DFT-r2SCAN run on trigonal SnPdTe3Se (P3m1), (0001) plane strained biaxially by +1.5% finished: volume = 27 Å³ per atom
DFT-HSE06 run on Ta2Ir5RuGe4 (I4/mmm), +0.8% biaxial strain in the (001) plane finished: volume = 15 Å³ per atom
DFT-r2SCAN run on Ga4P3Bi (I-42m) finished: volume = 23 Å³ per atom
DFT-r2SCAN run on Ba2SnTiO6 (Fm-3m), -4.5% uniaxial strain along [110] finished: volume = 13 Å³ per atom
HSE06+D3(BJ) run on triclinic C4H6Cl10Si4 (P-1), at a pressure of 8 GPa finished: volume = 14 Å³ per atom; vs expt.: C4H6Cl10Si4 (P-1) at ambient pressure: volume 18.94 Å³/atom (293 K, diffraction)
MACE-MPA-0 (machine-learned potential) run on SrCd2YTe4 (Cmmm) finished: volume = 33 Å³ per atom
DFT-HSE06 run on AuHg2GaS4 (I-42m) finished: volume = 24 Å³ per atom
SevenNet-0 (machine-learned potential) run on tetragonal VMnFeGa (P42/mmc) finished: volume = 12 Å³ per atom
DFT-r2SCAN run on rhombohedral RuCoNi2Si8 (R-3m), at a pressure of 6 GPa finished: volume = 13 Å³ per atom
PET-OMat-S (machine-learned potential) run on rhombohedral Y3Si (R-3m) finished: volume = 29 Å³ per atom
MS0 run on TiVO4 (I-4m2) finished: volume = 11 Å³ per atom
HSE06+D3 run on trigonal ordered ZrSnS2.5Se1.5 (P3m1), at a pressure of 2 GPa finished: volume = 23 Å³ per atom